At the PBE level, a neutral Au-on-Zn antisite (next to 2 Al, 4 Au and 4 Zn) in Au$_4$Al$_5$Zn$_3$ (P-42m) (24-atom simulation cell) shows a density of states N(E) averaged over approximately E$_F$ ± 0.4 eV of 0.338 states/eV per atom.
According to LDA, a two-dimensional crystal of ReAg$_2$Cl$_6$ (R-3) (1 ML) has a VBM depth below vacuum of 6.33 eV.
In the lab, bulk AgInS2 (I-42d) shows a band gap of 1.87 eV (300 K). At the HSE06@PBE level, a (110) slab of tetragonal AgInS$_2$ (8.4 Å slab) shows a calculated E$_g$ of 2.25 eV.
Measurements on PbTe (Fm-3m) find a = 6.46 Å (single crystal, 300 K) and a density of 8.16 g/cm³ (300 K). According to PBEsol, rock-salt PbTe (Fm-3m) has a lattice constant a of 6.444 angstrom, a D$_{calc}$ of 8.311 g/cm3, a nearest-neighbor distance averaged over all atoms of 3.222 angstrom and an average nearest-neighbor distance around Te (CN = 6) of 3.222 angstrom.
At the non-SCC DFTB+LJ (tight binding) level, a two-dimensional crystal of BN (P-6m2) (2 layers thick) shows a m$_e$* of 0.53 m_e.
Experimentally, TiO2 (rutile, P42/mnm) has an electron affinity of 3.9 eV (approximate). According to WC, a (001) slab of rutile TiO$_2$ (P4$_2$/mnm) (5.9 Å slab) has a CBM depth below vacuum of 4.25 eV.
Experimentally, Ti (P63/mmc) has a mean surface energy of 1.7 J/m². According to MEAM (force field), a (0001) slab of hcp Ti (13.9 Å slab) has a specific surface energy of 2.03 J m⁻².
According to PBEsol, a substitutional Sb impurity at the Ge site (site 1 of 2) in ScGe$_2$NbO$_8$ (I-4) (on 1 of 4 sublattice sites) (remark: doubtful) has a net μ$_{spin}$ per cell of 0.427 μB and a highest spin magnetic moment among all atomic sites of 0.055 μB.
At the PBE level, a (001) slab of orthorhombic IrSi (6.3 Å slab) (remark: doubtful: it includes the strain energy of another functional's geometry) shows a specific surface energy of 2.19 J m⁻².
At the PBE level, a substitutional B impurity at the Si site (site 4 of 8) in SnGe$_3$Si$_8$ (P3m1) (on 1 of 24 sublattice sites) shows a substitution energy of 0.70 eV.
In the lab, GeS (orthorhombic (GeS-type, Pnma)) shows an ionisation energy of 5.7 eV (photoemission). At the LDA level, a two-dimensional crystal of alpha-GeS (3 layers thick) shows a VBM depth below vacuum of 5.10 eV.
According to PBE+D3(BJ), WMoS3Se (P3m1) has a lattice constant a of 3.183 angstrom and a length of lattice vector c of 12.25 angstrom.
As measured, WS2 (R3m) has an optical gap of 2.02 eV (film, 1 layer, photoluminescence band centre). According to PBE+D3(BJ), a two-dimensional crystal of rhombohedral WS$_2$ (1 ML) has a calculated E$_g$ of 1.93 eV.
At the PBEsol level, a (110) slab of NbCoSn half-Heusler (8.3 Å slab) shows a VBM depth below vacuum of 4.38 eV.
At the AM05 level, a two-dimensional crystal of In$_3$GaSe$_4$ shows a calculated E$_g$ of 1.48 eV.
According to r2SCAN, a (110) slab of PtPdGeSi (Pmc2$_1$) (9.3 Å slab) has a density of states N(E) averaged over approximately E$_F$ ± 0.2 eV of 0.333 states/eV per atom.